GGA-PBEsol gives HfWMo2N4 (space group P3m1) (at 2.5 GPa) a volume per atom of 10.2 Å³/atom.
PBE+U gives KAgVF6 (space group F-43m) a volume per atom of 17.9 Å³/atom.
DFT-LDA gives magnesium telluride (space group P63mc, #186) a harmonic average of the effective mass of holes over crystal directions of 0.428 m_0.
PET-MAD-S 1.6 (machine-learned potential) predicts that InN4Sc3 (space group I4/mmm, #139) (-1% isotropic strain within the (001) plane) has an energy relative to the unstrained structure of 2.942 meV atom⁻¹ and an average in-plane stress (σxx + σyy)/2 (tensile > 0) of -4.095 GPa.
GGA-PBEsol predicts that Al3Ga2InN6 (space group Cm, #8) (uniaxially strained by -0.5% along [001]) has a harmonic average of the effective mass of holes over crystal directions of 0.712 m_0, an energy relative to the unstrained structure of 0.297 meV atom⁻¹ and a uniaxial stress (tension positive) of -1.541 GPa.
PBE+D3 gives orthorhombic SiS2 (space group Ibam) (-2.25% uniaxial strain along [010]) a calculated minimum direct band gap of 2.838 eV.
TPSS predicts that Fe2MnPd4Pt5 (space group Pmm2, #25) (at the lattice parameters of MnFe2Pd4Ni5) has an electronic density of states near the Fermi level (within about 0.4 eV) of 0.833 states/eV per atom, a spin polarization P close to the Fermi level of -22.99 % and a highest spin moment of any atom of 3.547 μ_B.
Experimentally, KCl (Fm-3m) has a highest zone-centre phonon of 145.4 cm⁻¹. r2SCAN+D4 gives rock-salt muriate of potash (remark: without LO-TO splitting) a highest optical phonon frequency at Γ of 149 cm^-1.
revPBE gives Se4SiSn (space group F-43m, #216) a formation energy from the elements of 0.19 eV per atom.
DFT-LDA gives VSSe (space group P-6m2) (-1% biaxial strain in the (0001) plane) an electronic density of states near the Fermi level (within about 0.2 eV) of 0.855 states/eV per atom, a spin polarization P close to the Fermi level of -10.28 % and a highest spin moment of any atom of 0.489 μ_B.
GGA-PBEsol predicts that CoGeNiSi (space group Pmc21, #26) has an electronic density of states near the Fermi level (within about 0.2 eV) of 0.333 states/eV per atom.
GGA-PBEsol predicts that AsBCa (space group C2/m, #12) (-3.6% (001) biaxial strain, out-of-plane dimension fixed) has an electronic density of states near the Fermi level (within about 0.2 eV) of 0.692 states/eV per atom, an energy relative to the unstrained structure of 22.57 meV atom⁻¹ and an average in-plane stress (σxx + σyy)/2 (tensile > 0) of -4.997 GPa.
optB88-vdW predicts that B2MnTa (space group Amm2, #38) (remark: doubtful: it includes the strain energy of another functional's geometry) has a formation energy from the elements of -0.52 eV per atom.
revPBE predicts that Fe6Ge6Nb (space group P6/mmm, #191) (non-spin-polarized) has a ΔE relative to the FM-initialized calculation of 230.2 meV per Fe atom.
r²SCAN gives AuAg3In (space group R3m) (-1.5% biaxial strain in the (0001) plane) a cell length a of 2.977 Å, a c-axis lattice parameter of 35.97 Å, a calculated density of 11.47 g/cm^3, a mean nearest-neighbour distance of 2.906 Å, a shortest center-to-vertex distance in the Ag coordination polyhedron of 2.878 Å and a longest Ag–neighbour distance in the first coordination sphere of 3.047 Å.
Measurements on RuSi (P213) find a band gap of 0.26 eV (electrical transport). HSE06@PBE gives RuSi (space group F-43m) a calculated electronic band gap of 0.36 eV.